Simulation summary

Crystal, Symmetry, Case, expt., Theory, Cell volume per atom [Å3/atom]
IrOs2Te6, Pbca, -, -, r²SCAN, 22
Mo₄Lu₂O₁₅, "P2₁/c, no. 14", -, -, HSE, 16
HgBe4Te5, P21, -, -, HSEsol, 24
Ba2Ti2NF9, P2, -, -, r²SCANh, 14
Mn₁₃Zn₁₀CuTe₂₄, "C222, no. 21", -, -, r²SCAN+rVV10, 29
NaHf3Pt3CuSn2Sb2, R3m, -, -, r²SCAN, 21
MnZnS₂, "Pmc2₁, no. 26", -, -, HSE, 21
CuOsF6, P-1, -, -, r²SCAN+U, 13
Ga₂HgGeAs₄, "I4̄2m, no. 121", -, -, r²SCAN+rVV10, 24
Bi(IO3)(SeO3), P21/c, -, -, r²SCAN+rVV10, 15
ZrMo6O20, C2/m, -, -, rev-vdW-DF2, 14
rhombohedral NiF₃, "R3̄c, no. 167", -, -, r²SCAN, 11
NiNb₄Zr₄, "I4/mmm, no. 139", -, -, r²SCAN, 19
In₃BiTe₄, "I4/mmm, no. 139", -, -, r²SCAN+rVV10, 31
Cr₂C, "Pnnm, no. 58", ISPIN = 1, -, r²SCAN, 10
VSi₂, "Fddd, no. 70", -, VSi2 (P6422): volume 12.82 Å³/atom (diffraction), r²SCAN, 13
Pb₆Tl₂ThBa₃, "P3̄m1, no. 164", -, -, r²SCAN+rVV10, 35
NbHf₂CoS₆, "R3̄, no. 148", -, -, r²SCAN, 19
PaS, Fm-3m, -, -, r²SCAN, 21
SnO, "R3, no. 146", -, SnO (P4/nmm): volume 17.48 Å³/atom (diffraction), r²SCAN+rVV10, 18
SnBiAgSeS₂, "P3m1, no. 156", -, -, r²SCAN+rVV10, 24
YLiH₄, "I4₁/a, no. 88", -, -, r²SCAN, 11
Ti₂MnO₅, "Cmcm, no. 63", -, -, r²SCAN+U, 12
Ca₂CN₂Cl₂, "C2/m, no. 12", -, -, r²SCANh, 18